compound	symmetry	system	functional	remark	computed electronic band gap [eV]	measured
Ba<sub>2</sub>ZnP<sub>2</sub>	No. 72	start: r²SCAN	GW (G0W0@r2SCAN)	-	1.36	-
K2HoMoO4(PO4)	Ibca	-	HSE06 hybrid DFT	4f levels left out	5.49	-
zinc metavanadate	No. 60	-	HSE06 hybrid DFT	-	3.49	ZnV2O6 (C2/m): band gap = 2.09 eV (powder, diffuse reflectance)
Hg4TeSeS2	I-4	-	HSE06 hybrid DFT	-	0.00	-
caesium antimony chloride	No. 62	-	HSE06 hybrid DFT	-	2.93	optical gap = 2.86 eV (orthorhombic beta phase, UV-vis absorption)
K3BN2	P21/c	-	HSE06 hybrid DFT	-	2.77	-
CdZn<sub>2</sub>Se<sub>3</sub>	No. 9	-	r2SCAN+rVV10	-	1.49	-
AuPSe	No. 62	-	HSE06 hybrid DFT	-	0.00	-
Bi<sub>4</sub>Te<sub>3</sub>S<sub>3</sub>	No. 8	-	HSE06 hybrid DFT	-	0.64	Bi2Te1.5S1.5 (alloy, R-3m): band gap = 0.2 eV (ARPES at 10-80 K)
Ta<sub>5</sub>GaSn<sub>2</sub>	No. 140	-	r2SCAN meta-GGA	-	0.00	-
Bi<sub>24</sub>V<sub>2</sub>O<sub>41</sub>	No. 16	-	HSE06 hybrid DFT	-	2.93	-
HfZr<sub>2</sub>O<sub>6</sub>	No. 58	-	HSE06 hybrid DFT	-	5.35	-
Tb2Pd5Ge2	P4/mmm	-	HSE06 hybrid DFT	4f levels left out	0.00	-
calcium lanthanum sulphide	No. 122	-	HSE06 hybrid DFT	-	3.05	CaLa2S4 (Th3P4 type, I-43d): band gap = 2.7 eV (powder)
rhombohedral BiAlO<sub>3</sub>	No. 161	-	DD-r2SCANH with spin-orbit coupling	-	4.27	-
Ba<sub>3</sub>SrN<sub>2</sub>F<sub>2</sub>	No. 8	-	HSE06 hybrid DFT	-	2.23	-
CaBe<sub>15</sub>Si<sub>16</sub>As<sub>32</sub>	No. 82	-	r2SCANh	-	1.74	-
C<sub>6</sub>H<sub>5</sub>N<sub>3</sub>	No. 11	-	HSE06 hybrid DFT	-	3.74	-
AgCdZnGaS<sub>4</sub>	No. 82	-	HSE06 hybrid DFT	-	2.39	-
HgCd<sub>4</sub>Se<sub>5</sub>	No. 156	-	HSE06 hybrid DFT	-	0.94	-
In16Nb15ReO48	R3	-	HSE06 hybrid DFT	-	0.00	-
barium metagermanate	No. 19	-	G0W0 with spin-orbit coupling	-	6.41	-
LuYO<sub>3</sub>	No. 62	-	r2SCAN meta-GGA	-	4.97	-
AgCd2InS4	I-42m	-	HSE06 hybrid DFT	-	1.76	-